{"compound": "Hf4N", "space_group": "Pm-3m", "system": "-1.5% uniaxial deformation along [001]", "method": "HSE03", "remark": "without LO-TO splitting", "highest zone-center phonon frequency [cm⁻¹]": 512}
{"compound": "A15 V3Sn", "space_group": "Pm-3n", "method": "MS1", "density of states within about 0.2 eV of the Fermi level [states/eV per atom]": 1.401}
{"compound": "CaSc2Au3", "space_group": "P4/mmm", "method": "GGA-PBEsol", "bulk modulus [GPa]": 89}
{"compound": "ordered Ga0.75Al0.25As0.25Sb0.75", "space_group": "P3m1", "system": "-3% axial strain along [11-20] at fixed cross-section", "method": "r²SCAN+SOC", "calculated band gap [eV]": 0.00}
{"compound": "GaPSiTe", "space_group": "P3m1", "method": "r²SCAN+D3(BJ)", "calculated band gap [eV]": 0.39}
{"compound": "Hf3Bi2", "space_group": "R-3m", "method": "r2SCAN meta-GGA", "volume [Å³ per atom]": 25.1}
{"compound": "Ru2CuAl3", "space_group": "Amm2", "method": "BEEF-vdW", "density of states within about 0.2 eV of the Fermi level [states/eV per atom]": 0.482}
{"compound": "Sc2PtPd", "space_group": "P4/mmm", "method": "TM", "density of states within about 0.2 eV of the Fermi level [states/eV per atom]": 0.610, "mean Fermi velocity [10⁵ m/s]": 6.325}
{"compound": "Sr2Sc2O5", "space_group": "C2/m", "method": "MACE-MPA-0 (machine-learned potential)", "lowest optical phonon at the zone centre (negative if imaginary) [cm⁻¹]": 103.3}
{"compound": "AgZn3InSe5", "space_group": "P1", "method": "r2SCAN meta-GGA", "calculated band gap [eV]": 1.14}
{"compound": "TlGaTe2", "space_group": "P3m1", "method": "HSE12s", "calculated band gap [eV]": 0.33, "observed": "TlGaTe2 (I4/mcm): band gap 1.2 eV (indirect)"}
{"compound": "MgHg6Se6Te", "space_group": "R3m", "method": "PET-OMat-S+D3(BJ) (machine-learned potential)", "remark": "without LO-TO splitting", "highest zone-center phonon frequency [cm⁻¹]": 305}
{"compound": "RbMgH3", "space_group": "R-3m", "method": "r2SCAN meta-GGA", "density [g/cm³]": 2.478, "mean distance to the nearest neighbour [Å]": 2.182, "lattice constant a [Å]": 5.975, "lattice constant c [Å]": 22.00, "mean distance from Rb to its 12 nearest neighbours [Å]": 3.048}
{"compound": "RbBrF2", "space_group": "R-3m", "system": "-0.75% biaxial strain in the (0001) plane", "method": "r²SCAN+D3(BJ)", "lowest optical phonon at the zone centre (negative if imaginary) [cm⁻¹]": 69.62, "mean electronic relative permittivity": 2.138, "long-wavelength refractive index (mean over directions)": 1.462, "birefringence (extraordinary less ordinary index)": 0.205}
{"compound": "MgCd2S2Te", "space_group": "P3m1", "system": "(0001)-plane biaxial strain: +4.5%, cell clamped out of plane", "method": "SevenNet-l3i5 (machine-learned potential)", "lowest optical phonon at the zone centre (negative if imaginary) [cm⁻¹]": 37.88}
{"compound": "MgLaCuP2", "space_group": "P3m1", "system": "-1.6% (11-20) biaxial strain", "method": "PET-MAD-S 1.6+D3(BJ) (machine-learned potential)", "volume [Å³ per atom]": 19.8}
{"compound": "Ti3S", "space_group": "R-3c", "method": "GGA-PBEsol", "elastic constant C33 [GPa]": 162.6, "elastic constant C44 [GPa]": 17.84, "Poisson's ratio (Hill average)": 0.388, "longitudinal speed of sound in a polycrystal [km/s]": 6.176, "transverse speed of sound in a polycrystal [km/s]": 2.642, "elastic Debye temperature [K]": 348.7}
{"compound": "Sr2BaAl", "space_group": "P4mm", "method": "AM05", "formation energy [eV per atom]": -0.07}
{"compound": "N2S3O2", "space_group": "C2/c", "method": "r²SCAN+D3(BJ)", "shortest distance from S to its first shell of neighbours [Å]": 1.469, "longest distance from S to its first shell of neighbours [Å]": 1.636}
{"compound": "Hf3SSe2Te3", "space_group": "P3m1", "system": "-4.5% biaxial strain in the (0001) plane, other dimensions held", "method": "MN12-SX", "calculated band gap [eV]": 0.00}
{"compound": "SrMoO3", "space_group": "C2/m", "method": "PBEsol+DMFT", "largest lasting moment of a d shell in the paramagnet [μB]": 0.511, "largest instantaneous moment of a d shell [μB]": 1.767, "mass enhancement of the quasiparticles": 1.526}
{"compound": "KCdSbBrF5", "space_group": "P1", "method": "GGA-PBEsol", "density [g/cm³]": 3.743, "mean distance to the nearest neighbour [Å]": 2.206, "lattice constant a [Å]": 5.906, "lattice constant b [Å]": 6.064, "lattice constant c [Å]": 6.282, "mean distance from the F site to its 2 nearest neighbours [Å]": 2.226}
{"compound": "LaCo3Pd2", "space_group": "Cmmm", "system": "-3% axial strain along [010] at fixed cross-section", "method": "r²SCAN+rVV10", "density of states within about 0.2 eV of the Fermi level [states/eV per atom]": 0.807, "spin polarisation near the Fermi level [%]": -66.33, "largest spin moment on one atom [μB]": 1.896, "energy relative to the unstrained cell [meV/atom]": 9.546, "uniaxial stress, positive in tension [GPa]": -6.656}
{"compound": "MnGaSn", "space_group": "I4mm", "system": "+0.5% (001) biaxial strain", "method": "LDA (VWN)", "net magnetic moment [μB per atom]": 0.00}
{"compound": "Cs2NiF5", "space_group": "P4/mmm", "system": "-3.6% axial strain along [001] at fixed cross-section", "method": "HSE06 hybrid DFT", "calculated band gap [eV]": 3.58}
{"compound": "Ti6HfSiC4", "space_group": "P-6m2", "method": "PET-MAD-S 1.6 (machine-learned potential)", "remark": "without LO-TO splitting", "highest zone-center phonon frequency [cm⁻¹]": 629}
{"compound": "rhombohedral perovskite LaCuO3", "system": "-1% (10-10) biaxial strain", "method": "r2SCAN meta-GGA", "volume [Å³ per atom]": 11.3, "observed": "unstrained LaCuO3 (R-3c): volume 11.54 Å³/atom (diffraction)"}
{"compound": "Cu2Al3", "space_group": "P-3m1", "method": "optPBE-vdW", "lowest optical phonon at the zone centre (negative if imaginary) [cm⁻¹]": 106.9}
{"compound": "MnRh2Ga", "space_group": "Fm-3m", "system": "-0.75% uniaxial deformation along [001]", "method": "LDA+SOC", "net magnetic moment [μB per atom]": 1.02}
{"compound": "Mg2RhAl2In", "space_group": "C2/m", "method": "PBEsol+DMFT", "largest lasting moment of a d shell in the paramagnet [μB]": 0.000, "largest instantaneous moment of a d shell [μB]": 1.056, "mass enhancement of the quasiparticles": 1.026}
{"compound": "Hf3CP2", "space_group": "Immm", "method": "HSE06 hybrid DFT", "formation energy [eV per atom]": -1.18}
{"compound": "K2ThSnSe3S", "space_group": "Pm", "method": "PET-MAD-S 1.6+D3(BJ) (machine-learned potential)", "formation energy [eV per atom]": -1.57}